| Formula | Symmetry | System | measured | Theory | Remark | Result |
|---|---|---|---|---|---|---|
| Pd6Cu2Zn | Fmmm, #69 | - | - | r2SCAN+rVV10 | - | energy of formation -0.22 eV per atom |
| CaBi2HfO6 | P-6m2, #187 | - | - | HSE | - | theoretical band gap 1.70 eV |
| Se | C2221 | +1% uniaxial strain along [100] | - | PET-OMat-S+D3(BJ) (machine-learned potential) | doubtful: it relaxed to a cell whose proportions differ from the given one's by over 8% | energy relative to the unstrained cell 0.666 meV/atom; uniaxial stress, positive in tension 0.655 GPa |
| Ca3Al3Ge2NbO14 | P321, #150 | at the lattice parameters of Ca3Al3Si2NbO14 | - | r²SCAN | - | shear modulus (Hill average) 46.19 GPa; Young's modulus (Hill average) 123.4 GPa; elastic constant C11 164.4 GPa; elastic constant C12 92.15 GPa; elastic constant C13 94.18 GPa |
| W3Mo2Ru3 | Pm, #6 | pressurized to 5 GPa | - | GGA-PBEsol | - | density of states within about 0.2 eV of the Fermi level 0.976 states/eV per atom |
| TlFeSe2 | C2/m, #12 | -3% strain along [010], no Poisson relaxation | - | MACE-MPA-0 (machine-learned potential) | not the ground state | energy relative to the unstrained cell 3.576 meV/atom; uniaxial stress, positive in tension -1.605 GPa |
| La6Co2Pd | P-31m, #162 | P-31m configuration, 33% heteroatomic pairs | - | HSE | doubtful: it includes the strain energy of another functional's geometry | energy of formation -0.09 eV per atom |
| Ba3Lu2S6 | I4/mmm | - | - | vdW-DF2 | - | theoretical band gap 1.51 eV |
| NbZr2SiC4 | P3m1 | - | - | MACE-MPA-0 (machine-learned potential) | - | bulk modulus 153 GPa |
| AuCoS2 | R-3m | - | - | HSE | - | theoretical smallest direct gap 2.724 eV |
| SbOCl | P4/nmm | - | - | r2SCAN+D3(BJ) | - | median energy of the optical transitions 5.958 eV |
| Co7Ni5 | Pmm2, #25 | uniaxial strain ε = +2% along [001] | - | MACE-MPA-0 (machine-learned potential) | - | energy relative to the unstrained cell 2.782 meV/atom; uniaxial stress, positive in tension 4.160 GPa |
| AuBiTe | C2/c, #15 | biaxially strained by +2.4% in the (001) plane | - | GGA-PBEsol | doubtful: it relaxed to a cell whose proportions differ from the given one's by over 8% | volume 28.0 Å³ per atom |
| Ti2V6SiGe3 | C2, #5 | - | - | MACE-MPA-0 (machine-learned potential) | - | energy of formation -0.34 eV per atom |
| In | Pa-3, #205 | - | In (I4/mmm): volume = 25.49 Å³/atom (diffraction) | GGA-PBEsol | - | volume 26.2 Å³ per atom |
| Cu2GaScO4 | P-3m1, #164 | - | - | SevenNet-l3i5 (machine-learned potential) | - | elastic constant C44 24.88 GPa; Poisson's ratio (Hill average) 0.353; longitudinal speed of sound in a polycrystal 6.322 km/s; transverse speed of sound in a polycrystal 3.010 km/s; elastic Debye temperature 438.1 K |
| W2GaC | P63/mmc, #194 | - | - | MS0 | - | volume 13.1 Å³ per atom |
| MgCd2Hg2S5 | R3m, #160 | pressurized to 4 GPa | - | GGA-PBEsol | - | mean electron mass 0.08 electron masses |
| CsCaBiBr6 | P-31m | - | - | WC | doubtful: it includes the strain energy of another functional's geometry | energy of formation -1.63 eV per atom |
| Ni2P | I4/mcm, #140 | - | Ni2P (P-62m): band gap = 0 eV (metallic, no gap) | BLYP | - | theoretical band gap 0.00 eV |
| CoGe | P6/mmm, #191 | - | CoGe (P213): band gap = 0 eV (metallic, no gap) | HSEsol | - | theoretical band gap 0.00 eV |
| PtV2Se6 | C2/m, #12 | spin-unpolarized | - | rev-vdW-DF2 | - | volume 20.0 Å³ per atom |
| PtSeTe | C2/m | - | - | rVV10 | - | energy of formation -0.32 eV per atom |
| LaYAl2 | Amm2 | - | - | DFT-LDA | - | density of states within about 0.2 eV of the Fermi level 1.066 states/eV per atom; mean Fermi velocity 2.729 10⁵ m/s |